Au₂In₂La in I4/mmm by r2SCAN meta-GGA → mean atomic volume 24.0 Å³/atom
Al2PSb in R3m by MS1 → mean atomic volume 25.0 Å³/atom
N₂SZr₂ in I4/mmm by DFT (PBEsol) → mean atomic volume 20.2 Å³/atom [experimental value: N2SZr2 (P-3m1): volume 14.43 Å³/atom (diffraction)]
Ga₂S₂Se in Cc, -2% biaxial strain in the (001) plane by DFT-LDA → mean atomic volume 21.1 Å³/atom
As₂GaIn₂P in Cm by PET-OMAD-S (machine-learned potential) → mean atomic volume 25.3 Å³/atom
NbPt2Ge3 in Pm by DFT (PBEsol) → mean atomic volume 16.6 Å³/atom
Cu₄GaMgZn₂ in P4/mmm by r²SCAN+SOC → mean atomic volume 13.1 Å³/atom
BaCuSe₃Y in Cmcm, -3% biaxial strain in the (001) plane by r2SCAN meta-GGA → mean atomic volume 24.8 Å³/atom
SrThBr6 in R-3 by r2SCAN meta-GGA → mean atomic volume 38.0 Å³/atom
WP in P63/mmc, started as NiAs type by PET-OMAD-S (machine-learned potential) → mean atomic volume 14.3 Å³/atom [experimental value: WP (Pnma): volume 14.39 Å³/atom (diffraction)]
Au₂GeLaSi in I4mm by vdW-DF3-opt2 → mean atomic volume 20.2 Å³/atom
Pb₂SSe₂Sn₂Te in Cm, +2% biaxial strain in the (001) plane by HSE06 hybrid DFT → mean atomic volume 29.7 Å³/atom
OPYZn in P4/nmm by MACE-MPA-0 (machine-learned potential) → mean atomic volume 16.7 Å³/atom
CoMnNiZn in F-43m by PET-OMat-S (machine-learned potential) → mean atomic volume 11.8 Å³/atom
CdAl2Te2Se2 in C2 by HSE06 hybrid DFT → mean atomic volume 29.6 Å³/atom
Bi₂KLiMg₂ in P4mm by DFT-LDA → mean atomic volume 29.4 Å³/atom
Al₃GeLa₂ in P-6m2 by DFT (PBEsol) → mean atomic volume 23.8 Å³/atom
barium silicide in P4₃32, +1% biaxial strain in the (111) plane by SG4 → mean atomic volume 24.8 Å³/atom [experimental value: unstrained BaSi2 (P-3m1): volume 25.20 Å³/atom (diffraction)]
AlIn₄P₄Sb in Imm2 by r2SCAN meta-GGA → mean atomic volume 26.3 Å³/atom
NbTi₃Zn₂ in P4/mmm by HSE06 hybrid DFT → mean atomic volume 16.3 Å³/atom
Ca2Si in Fm-3m, +4.5% uniaxial strain along [001] by r2SCAN meta-GGA → mean atomic volume 31.7 Å³/atom
AuLu₃O₆ in P-1 by N12 → mean atomic volume 12.8 Å³/atom
Ag₂InLaZn in Cmcm by DFT (PBEsol) → mean atomic volume 22.1 Å³/atom
Mg3CdTe4 in P-43m, -1% uniaxial strain along [111] by r2SCAN meta-GGA → mean atomic volume 33.9 Å³/atom
D022-GaMn₃, +2% uniaxial strain along [001] by r²SCAN+rVV10 → mean atomic volume 13.2 Å³/atom
Mo₂VZr₂ in R-3m by BLYP → mean atomic volume 18.4 Å³/atom
Ge3Si in R3m, +1% biaxial strain in the (0001) plane by DFT-LDA → mean atomic volume 22.3 Å³/atom
BIn₂NP₂ in Cm, -1.5% uniaxial strain along [001] by HSE06 hybrid DFT → mean atomic volume 16.9 Å³/atom
BeTe₂Zn in P3m1 by PET-OMat-S (machine-learned potential) → mean atomic volume 26.1 Å³/atom
AuBr₂ClK₄ in P2/m by DFT-LDA → mean atomic volume 30.9 Å³/atom
BiCuIn₄ in P4/mmm by MACE-MPA-0 (machine-learned potential) → mean atomic volume 27.6 Å³/atom
Co₂HfSi₂ in I4/mmm, +0.75% biaxial strain in the (100) plane by TM → mean atomic volume 13.1 Å³/atom